We ran HSE06 hybrid DFT on KLaTa$_2$O$_7$ [Amm2] and found that its calculated energy band gap is 3.8 eV.

When Sr2ScMoO6 [P21/c] is calculated with r2SCAN meta-GGA, the calculated energy band gap is 0.0 eV.

When AgZnGaS$_3$ [P2$_1$] is calculated with DD-r2SCANH with spin-orbit coupling, the calculated energy band gap is 3.1 eV.

We ran HSE06 hybrid DFT on BaCaTi$_2$O$_6$ [P4/mmm] and found that its calculated energy band gap is 3.3 eV.

We ran HSE06 hybrid DFT on SeF6 [R-3] and found that its calculated energy band gap is 7.0 eV.

When ZnAlON [Pmn21] is calculated with r2SCAN meta-GGA, the calculated energy band gap is 2.7 eV.

When NaMn$_3$Cl$_8$ [C2/m] is calculated with HSE06 hybrid DFT, the calculated energy band gap is 0.9 eV.

When ScV$_2$O$_6$ [Cm] is calculated with r2SCANh, the calculated energy band gap is 1.7 eV.

We ran HSE06 hybrid DFT on Li$_2$ThCl$_6$ [P-31m] and found that its calculated energy band gap is 6.2 eV.

When GeSi$_2$Te$_6$ [C2/c] is calculated with HSE06 hybrid DFT, the calculated energy band gap is 1.0 eV.

When Hf$_3$Al$_3$N [Fd-3m] is calculated with r2SCAN meta-GGA, the calculated energy band gap is 0.0 eV.

Experiment gives Cu2ZnSiTe4 (I-42m) a band gap of 1.47 eV (stannite, 300 K, direct). When stannite Cu$_2$ZnSiTe$_4$ is calculated with HSE06 hybrid DFT, the calculated energy band gap is 1.1 eV.

As measured, CuTaO3 (R-3c) has a band gap of 2.23 eV (powder, diffuse reflectance). We ran DD-r2SCANH with spin-orbit coupling on CuTaO3 [C2/m] and found that its calculated energy band gap is 3.4 eV.

We ran r2SCAN meta-GGA on Ba$_2$Au$_5$Zn$_3$ [Ibam] and found that its calculated energy band gap is 0.0 eV.

In experiments on Ag2CdGeS4 (Pna21), the band gap is 2.32 eV (UV/vis/NIR diffuse reflectance). We ran DD-RSH-CAM with spin-orbit coupling on wurtz-stannite Ag$_2$CdGeS$_4$ and found that its calculated energy band gap is 2.3 eV.

We ran HSE06 hybrid DFT on Ba$_8$Bi$_4$O$_3$ [I4/mmm] and found that its calculated energy band gap is 0.0 eV.

When TiCl$_2$F [Immm] is calculated with r2SCAN+U+rVV10, the calculated energy band gap is 1.7 eV.

When Ba2P7Cl [P21/m] is calculated with HSE06 hybrid DFT, the calculated energy band gap is 2.3 eV.

When CuPt2Se4 [P2/m] is calculated with HSE06 hybrid DFT, the calculated energy band gap is 0.4 eV.

We ran HSE06 hybrid DFT on LaPoF [P6$_3$/mmc] and found that its calculated energy band gap is 1.3 eV.

As measured, Bi2Ga4O9 (Pbam) has a band gap of 2.75 eV (powder). We ran HSE06 hybrid DFT on mullite-type Bi$_2$Ga$_4$O$_9$ and found that its calculated energy band gap is 4.2 eV.

Experimentally, AgInS2 (Pna21) has a band gap of 2.01 eV (10 K, photoluminescence). When AgInS$_2$ [Pna2$_1$] is calculated with DD-RSH-CAM with spin-orbit coupling, the calculated energy band gap is 2.2 eV.

When BaZnCl$_4$ [I4$_1$/a] is calculated with HSE06 hybrid DFT, the calculated energy band gap is 6.2 eV.

When TiNb$_2$O$_6$ [P321] is calculated with HSE06 hybrid DFT, the calculated energy band gap is 0.2 eV.